{"compound": "As4 Ga5 P1", "space_group": "I-4m2", "system": "(001) plane strained biaxially by +1.6%", "method": "HSE06", "average volume per atom [Å^3/atom]": 22.8}
{"compound": "Ga1 Sb1", "space_group": "Fm-3m", "method": "PBEsol", "average volume per atom [Å^3/atom]": 23.1}
{"compound": "Ga1 N2 Ti1", "space_group": "R3m", "method": "HSE06", "average volume per atom [Å^3/atom]": 11.7}
{"compound": "B1 Mg3 N3", "space_group": "P4/mmm", "system": "at a pressure of 4 GPa", "method": "r²SCAN", "average volume per atom [Å^3/atom]": 10.3, "measured": "B1 Mg3 N3 (P63/mmc) at ambient pressure: volume 12.46 Å³/atom (diffraction)"}
{"compound": "CaPtH2", "space_group": "R-3m", "method": "r²SCAN", "average volume per atom [Å^3/atom]": 14.4}
{"compound": "Ba1 Be1 Ca1 Sb2", "space_group": "Cmc21", "system": "at a pressure of 0.5 GPa", "method": "r2SCAN+SOC", "average volume per atom [Å^3/atom]": 29.8}
{"compound": "Ba2 Br2 C1 N2", "space_group": "C2/m", "method": "LDA", "average volume per atom [Å^3/atom]": 24.6}
{"compound": "S2 Sb2 Se1", "space_group": "R-3m", "system": "at a pressure of 1.5 GPa", "method": "CHGNet 0.3.0+D3(BJ) (machine-learned potential)", "remark": "doubtful: it relaxed to a cell whose proportions differ from the given one's by over 8%", "average volume per atom [Å^3/atom]": 22.7}